Formula; Space group; Functional; Volume [Å³/atom]; observed
C5 Ge1 Si6; Pm, monoclinic; GFN1-xTB (tight binding); 13; -
LaTiAl4; P6/mmm; PET-OMAD-S (machine-learned potential); 20; -
C5 Ge1 Si4; R3m, rhombohedral; PET-MAD-S 1.6+D3(BJ) (machine-learned potential); 11; -
Y4HfTi2SnO14; C2/m; TPSS; 12; -
Hf2 N5 Ti2 Zr1; I4/mmm, tetragonal; PET-MAD-S 1.6 (machine-learned potential); 11; -
MgCdF4; P4/mmm; CHGNet 0.3.0 (machine-learned potential); 12; -
Al3PAsSb; Imm2; MACE-MPA-0 (machine-learned potential); 24; -
Co2 Hf1 Si2; I4/mmm, tetragonal; GGA-PBEsol; 13; -
wurtzite ZnS; P63mc; PET-OMat-S+D3(BJ) (machine-learned potential); 19; volume 19.81 Å³/atom (diffraction)
Al1 Sb1; F-43m, cubic; PBE+D3(BJ); 29; volume 28.86 Å³/atom (diffraction)
C4 Si3 Ta1; P3m1, trigonal; GGA-PBE; 11; -
defect pyrochlore CsW2O6; -; PET-OMAD-S (machine-learned potential); 15; -
C3 Mo1 Nb1 Ta2; Pm, monoclinic; PET-OMat-S (machine-learned potential); 12; -
ScGaAl2P4; P4/mmm; r2SCAN+rVV10; 17; -
S1 Se2 Zn3; P3m1, trigonal; Stillinger-Weber (force field); 22; -
4H-Cu; P6_3/mmc, hexagonal; EAM (force field); 12; Cu (Fm-3m): volume 11.58 Å³/atom (diffraction)